Simulation summary

crystal; space group; case; functional; remark; calculated lowest direct bandgap [eV]; lab value
Hf2TiGeO8; C222; -; LDA; -; 3.083; -
Ba₂AlO₃Cl; P4/nmm; -; HSE06; -; 5.133; -
La₄Ti₃O₁₂; R3̄; biaxial ε∥ = +2.4%, (112̄0) plane; HSE06; -; 4.557; unstrained La4Ti3O12 (R-3): band gap 3.95 eV (powder, diffuse reflectance onset)
MgTe; R3̄m; -1% axial strain in the [112̄0] direction; TASK; -; 4.157; unstrained MgTe (F-43m): band gap 3.6 eV
Ti2HgCl4; C2/m; -; HSE06+D3(BJ); -; 0.923; -
BF₂; P2₁/c; -; PBE0; -; 7.605; -
PbSe; P63mc; -; HSE06; -; 0.368; PbSe (rocksalt, Fm-3m): smallest direct gap 0.29 eV (300 K, direct)
ordered BeHg₂Te₀.₅Se₂.₅; Cm; biaxial ε∥ = -1.5%, (001) plane; LDA; doubtful: the gap is so narrow that the bands may be crossed or inverted; 0.101; -
Li2Ga2Se3Te; C2; -; WC; -; 1.895; -
SrSn₂Br₅Cl; Cm; lattice parameters set to SrPb₂Br₅Cl values; MS1; -; 3.055; -
MgSO₄; Cmcm; -; r2SCAN+D4; -; 6.732; -
Zn2SnTe2Se2; P2; at 2 GPa; MS2; doubtful: the gap is so narrow that the bands may be crossed or inverted; 0.093; -